PBE predicts that C49 zirconium disilicide(001) (9.2 Å film) has a density of electronic states g(E) within roughly 0.2 eV on either side of the Fermi level of 0.384 states/eV per atom.
r²SCAN predicts that L12 Fe3Ga(111) (8.4 Å film) has a density of electronic states g(E) within roughly 0.2 eV on either side of the Fermi level of 0.692 states/eV per atom, a spin polarisation of the electronic states near the Fermi level of -55.06 % and a largest atomic spin magnetic moment of 2.856 μB.
In the lab, undoped SiC (hexagonal, P63mc) shows a band gap of 3.26 eV. LDA gives a neutral C-on-Si antisite defect (CSi) in silicon carbide (SiC) (R3m) (under -1% of biaxial strain in the (111) plane, 54-atom cell) a theoretical largest gap near EF of 1.259 eV and a theoretical HOMO-LUMO gap of 1.259 eV.
PBE gives P substituting for O (site 3 of 3) in KLaTi2O6 (Amm2) (1 in 18) a theoretical largest gap near EF of 0.479 eV and a theoretical HOMO-LUMO gap of 0.181 eV.
r2SCAN+D3(BJ)-ATM gives TiAgAl2(110) (P4/mmm) (8.1 Å film) a work function φ of 4.3 eV.
LAK gives GdY2Fe9 (R3m) a total magnetic moment per atom of 2.2 μB/atom.
revPBE predicts that Pb substituting for Al (PbAl) in CoAl3 (Pm-3m) (1 in 24) (remark: doubtful: it includes the strain energy of another functional's geometry) has a ΔE_sub of 2.7 eV.
r²SCAN gives AlCu (P-6m2) a density of electronic states g(E) within roughly 0.2 eV on either side of the Fermi level of 0.211 states/eV per atom and a mean magnitude of the group velocity on the Fermi surface of 8.814 10⁵ m/s.
HSE06@PBE predicts that the (10-10) surface of NaBaP (P-62m) (20.4 Å film) has an ionization potential of 2.8 eV.
r²SCAN predicts that ScAlTaVO8 (I-4) has a volume of 10 Å^3/atom.
As measured, GaAl3O6 (alloy, R-3c) has a band gap of 7.88 eV (film, XPS energy-loss onset). PBE0@PBE predicts that GaAl3O6(11-20) (R-3) (4.8 Å film) has a theoretical direct gap Eg,dir of 5.509 eV.
PBE predicts that a neutral vacant Hf site (VHf) (next to 6 N) in Hf5C3N2 (R-3m) (30-atom cell) (remark: doubtful: it relaxed to a cell whose proportions differ from the given one's by over 8%) has a density of electronic states g(E) within roughly 0.4 eV on either side of the Fermi level of 0.107 states/eV per atom.
rVV10 predicts that Sn2PbGe5Te2Se6 (Cm) has a mean interatomic distance between germanium and its 3 nearest neighbouring atoms of 2.705 Å and a mean interatomic distance between lead and its 3 nearest neighbouring atoms of 3.022 Å.
PBEsol predicts that a neutral vacant Ta site (VTa) in TaNbN2 (P-3m1) (32-atom cell, from the pure elements) has a formation enthalpy of 1.8 eV.
LDA gives InGaSb2(010) (Cm) (5.7 Å film) a work function φ of 4.5 eV.
r²SCAN predicts that SnSi3 (Fmm2) has a volume of 25 Å^3/atom.
BLYP predicts that neutral interstitial Mg (Mg_i) in Mg2CdZn3O6 (R3) (24-atom cell, from the pure elements) (remark: doubtful: it includes the strain energy of another functional's geometry) has a formation enthalpy of 1.4 eV.
LAK gives an isolated sheet of tungsten ditelluride (WTe2) an EA of 3.2 eV.
TPSS gives a neutral vacant Hf site (VHf) in HfTa2C3 (P-3m1) (24-atom cell, from the pure elements) (remark: doubtful: it includes the strain energy of another functional's geometry) a formation enthalpy of 6.4 eV.
HSEsol predicts that InGaAlAs3 (P3m1) has a theoretical direct gap Eg,dir of 0.914 eV.
MACE-MPA-0 (machine-learned potential) gives a neutral C-on-N antisite defect (CN) (site 2 of 3) in Nb2Mo2CN3 (P3m1) (32-atom cell, from the pure elements) a formation enthalpy of 0.5 eV.
PBE+D3(BJ) gives a sheet of AgF2 (P21/c) (1 layer) (remark: doubtful) an a of 3.950 Å.
r²SCAN predicts that Sb substituting for Te (SbTe) in TiSeTe (P-6m2) (1 in 8) (remark: doubtful: it includes the strain energy of another functional's geometry) has a ΔE_sub of 1.4 eV.
r²SCAN gives L12 PtNi3 a density of electronic states g(E) within roughly 0.4 eV on either side of the Fermi level of 1.132 states/eV per atom, a spin polarisation of the electronic states near the Fermi level of -73.02 % and a largest atomic spin magnetic moment of 0.905 μB.